Simulation summary

Compound; Method; Volume per atom [Å3/atom]; experiment
Heusler TiCo2Sn; MACE-MPA-0 (machine-learned potential); 13.9; volume 14.02 Å³/atom (diffraction)